DFT results

At the PET-MAD-S 1.6 (machine-learned potential) level, C15 NaAu₂ (at 5 GPa) shows a volume per atom of 19.2 Å³/atom. As measured, NaAu2 (Fd-3m) at ambient pressure has a volume of 20.16 Å³/atom (diffraction).

At the PET-MAD-S 1.6 (machine-learned potential) level, InScN2 (space group P4/mmm) shows a volume per atom of 12.0 Å³/atom.